Simulation summary

Within GFN1-xTB (tight binding), W2Mo2Se7Te [P3m1, no. 156] (+3% (0001) biaxial strain, out-of-plane dimension fixed) is found to have an effective mass of electrons of 1.04 m0.
LaLuAl2O6 [R32, no. 155] was studied in LAK, where its effective mass of electrons equals 1.45 m0.
GaAlAs2 [Ima2, no. 46] was studied in revPBE (remark: doubtful: it includes the strain energy of another functional's geometry), where its energy relative to the R3m ordering equals 0.380 meV atom⁻¹.
WSnS4 [I-4] was studied in GGA-PBE (remark: doubtful), where its effective mass of electrons equals 0.72 m0.
Al4Te2SeS [P31m, no. 157] was studied in PET-MAD-S 1.6+D3(BJ) (machine-learned potential), where its cell volume per atom equals 27.3 Å3/atom.
Ru5Co4Ni [P4/mmm, no. 123] was studied in MACE-MPA-0 (machine-learned potential), where its cell volume per atom equals 12.6 Å3/atom.
Fe2Mn [I4/mmm, no. 139] was studied in GGA-PBE (remark: doubtful), where its magnetization M equals 0.69 μB/atom.
Within PET-MAD-S 1.6 (machine-learned potential), TaNbCN [P3m1] (-2.4% biaxial strain in the (0001) plane) is found to have a cell volume per atom of 10.5 Å3/atom.
RhCoAl2 [P4/mmm, no. 123] (under uniaxial strain of +1.5% in the [100] direction) was studied in GGA-PBEsol, where its density of electronic states g(E) within roughly 0.2 eV on either side of the Fermi level equals 0.395 states/eV per atom and its ⟨v_F⟩ equals 3.671 10⁵ m/s.
Hf2ZrSnO8 [P1, no. 1] (ε = +2.4% along [001], all other strain components zero) was studied in vdW-DF-C09 (remark: doubtful), where its effective mass of electrons equals 1.39 m0.
Within PET-OMAD-S (machine-learned potential), Pb6ZnSe7 [R-3m, no. 166] (under uniaxial strain of +3.6% in the [0001] direction) is found to have a strain energy of 4.384 meV atom⁻¹ and a uniaxial stress (tension positive) of 1.566 GPa.
Mg2HfSiO6 [R3, no. 146] (under uniaxial strain of +1.2% in the [0001] direction) was studied in GGA-PBEsol, where its calculated electronic band gap equals 4.73 eV.
As measured, LaS (Fm-3m) at ambient pressure has a volume of 24.24 Å³/atom (diffraction). Within PET-OMAD-S (machine-learned potential), rock-salt LaS [Fm-3m, no. 225] (1.5 GPa) is found to have a cell volume per atom of 24.3 Å3/atom.
P-Cu2WS4 ((001)-plane biaxial strain: -1.5%) was studied in PBE+D3(BJ), where its strain energy equals 3.933 meV atom⁻¹ and its direction-averaged in-plane stress σ_ip (positive for tension) equals -2.059 GPa.
Within GGA-PBEsol, CoCu [P-6m2] (+0.8% uniaxial strain along [11-20]) (remark: doubtful) is found to have an average Poisson strain of -0.260 %.
Within PET-OMat-S (machine-learned potential), Ni4GeSi3 [R3, no. 146] is found to have a G_VRH of 34.79 GPa, a VRH-averaged elastic modulus E of 97.43 GPa, a C11 of 230.2 GPa, a C12 of 131.3 GPa, a C13 of 135.7 GPa and a C33 of 202.2 GPa.
In the lab, Ti2Sn (hP6, P63/mmc) at ambient pressure shows a = 4.65 Å. Ti2Sn [P6_3/mmc, no. 194] (10 GPa) was studied in GGA-PBEsol, where its a-axis length equals 4.587 Å, its unit-cell edge length c equals 5.429 Å, its crystallographic density D_x equals 7.200 g/cm³, its average nearest-neighbour interatomic distance equals 2.670 Å, its minimum distance from Ti to its nearest neighbors equals 2.648 Å and its distance from Ti to its farthest first-shell neighbor equals 2.976 Å.
Within GGA-PBEsol, AlBN2 [P3m1, no. 156] (under uniaxial strain of +1.2% in the [0001] direction) (remark: without LO-TO splitting) is found to have a highest Γ-point phonon frequency of 996 cm^-1.
Measurements on CdSe (P63mc) find a volume of 28.05 Å³/atom (diffraction). Within r²SCAN, NaCl-type CdSe is found to have a cell volume per atom of 22.9 Å3/atom.
Ti6InPb [P-6m2, no. 187] was studied in LDA, where its cell volume per atom equals 17.0 Å3/atom.
Within GGA-PBEsol, Li2GeWO6 [P4/m, no. 83] is found to have a cell volume per atom of 10.1 Å3/atom.
Ni2AsSb [P-6m2, no. 187] (4 GPa) was studied in SevenNet-l3i5 (machine-learned potential), where its cell volume per atom equals 15.6 Å3/atom.
CoNi2Si6 [Immm, no. 71] (under uniaxial strain of +2% in the [100] direction) was studied in GFN1-xTB (tight binding), where its cell volume per atom equals 14.5 Å3/atom.
Within GGA-PBE, VZr [Pm-3m, no. 221] is found to have a density of electronic states g(E) within roughly 0.4 eV on either side of the Fermi level of 1.135 states/eV per atom and a maximum local spin moment of 2.653 μ_B.
As measured, Ag2Se (P212121) has a band gap of 0.08 eV (293 K). Ag2Se [Fm-3m, no. 225] was studied in PBEsol0 (remark: doubtful: the run may have ended in a false, metastable or unconverged electronic or spin state), where its calculated electronic band gap equals 0.52 eV.
Zn7S4Se3 [R3m, no. 160] was studied in PBEsol+D3(BJ), where its calculated minimum direct band gap equals 1.389 eV.
PbGe2SiO8 [Cmmm] was studied in r²SCAN, where its cell volume per atom equals 10.1 Å3/atom.
TiMn6Al3As3 [P-6m2, no. 187] was studied in PET-OMat-S (machine-learned potential), where its compression modulus equals 131 GPa.
Within SevenNet-l3i5 (machine-learned potential), TiTaGeSi3 [C2, no. 5] (remark: without LO-TO splitting) is found to have a highest Γ-point phonon frequency of 413 cm^-1.
B2 MgSc [Pm-3m] (-1.6% uniaxial strain along [110]) was studied in PET-MAD-S 1.6 (machine-learned potential), where its strain energy equals 1.441 meV atom⁻¹ and its uniaxial stress (tension positive) equals -1.217 GPa.
ScInBi2O6 [R3] (+4.5% shear strain between [0001] and [11-20]) was studied in r²SCAN, where its average nearest-neighbour interatomic distance equals 2.121 Å, its minimum distance from O to its nearest neighbors equals 2.057 Å and its distance from O to its farthest first-shell neighbor equals 2.626 Å.
cubic CaMoO3 (6 GPa) was studied in GGA-PBE (remark: without LO-TO splitting), where its highest Γ-point phonon frequency equals 700 cm^-1.